DFT-HSE06 predicts that CsMgP (space group P4/nmm, No. 129) has a computed band gap of 1.97 eV.
r2SCAN+U gives CoMn2O4 (space group I41/amd) (remark: the magnetic order is undecided) a net moment of 0.00 μB/atom. Measurements on CoMn2O4 (spinel) find a saturation moment per atom of 0.014 μB (4 K).
DFT-r2SCAN predicts that ReAsBr (space group F4̄3m, No. 216) has an energy of formation of -0.17 eV/atom.
DFT-r2SCAN predicts that Ce2Co2In (space group P4/mbm) has an energy of formation of -0.20 eV/atom.
DFT-PBE predicts that YAu₂ (space group Fd3̄m, No. 227) has an energy of formation of -0.56 eV/atom. Experimentally, YAu2 (I4/mmm) has a formation enthalpy of -253.8 kJ/mol (high-temperature direct synthesis calorimetry).
DFT-r2SCAN gives Sr₄ZnTiOs₂O₁₂ (space group P1̄, No. 2) a net moment of 0.00 μB/atom.
DFT-r2SCAN predicts that TaW₃IrC₄ (space group P6₃mc, No. 186) has a volume of 11.1 Å³/atom.
r2SCAN+D4 predicts that Li4SbS2Br3 (space group P21/m) has a net moment of 0.00 μB/atom.
r2SCAN+rVV10 predicts that TiCCl6F2 (space group P-1) has an energy of formation of -1.51 eV/atom.
DFT-r2SCAN predicts that YMnPd (space group Imma, No. 74) has an energy of formation of -0.53 eV/atom.
DFT-PBE predicts that PrNi₃Ge₂ (space group P6/mmm, No. 191) has a density of 8.03 g/cm³, an energy above competing phases of 100 meV/atom and a states at Fermi level of 1.10 per eV per atom.
r2SCAN+U gives Li₂AlMoO₄ (space group P1̄, No. 2) (spin-restricted) a density of 4.84 g/cm³.
DFT-PBE predicts that Cr2F5 (space group P-1) has a density of 3.25 g/cm³, an energy above competing phases of 37 meV/atom and a cohesive energy of 4.49 eV/atom.
DFT-r2SCAN gives silver perrhenate (space group C2/m, No. 12) a density of 6.35 g/cm³, an energy above competing phases of 40 meV/atom and a cohesive energy of 5.00 eV/atom. Experimentally, AgReO4 (I41/a) has a density of 7.05 g/cm³ (298 K).
DFT-r2SCAN gives calcium peroxide (space group Pnnm, No. 58) a computed band gap of 3.91 eV.
r2SCAN+U predicts that Ba₉Cr₈Si₄O₃₀ (space group R32, No. 155) has a largest atomic moment of 2.37 μB, a magnetisation of 0.00 T and a lead of parallel spins over the best other order of -76.4 meV per magnetic atom.